| Formula | Space group | System | Theory | Magnetic moment [Bohr magnetons per atom] | experiment |
|---|---|---|---|---|---|
| VO2 | Fm-3m, #225 | - | r²SCAN | 0.33 | - |
| Fe5Pt2Ni3 | P2/m, #10 | under 4 GPa | PBEsol | 1.57 | - |
| Sr3Ti2CrO9 | Cmmm, #65 | - | PBE+U | 0.14 | - |
| TiMnS4 | P21/c, #14 | - | SCAN | 0.52 | - |
| KYMo2O6 | P-6m2, #187 | at the lattice parameters of KYMn2O6 | PBE | 0.20 | - |
| LiMnO2 | P-1 | -3% biaxial strain in the (001) plane | r²SCAN | 0.00 | - |
| K2MnF4 | I4/mmm, #139 | +1% (001) biaxial strain | HSE06 | 0.00 | - |
| Mn4N | Pm-3m, #221 | - | vdW-DF-C09 | 0.29 | net moment = 0.22 μB/atom (on a bulk sample) |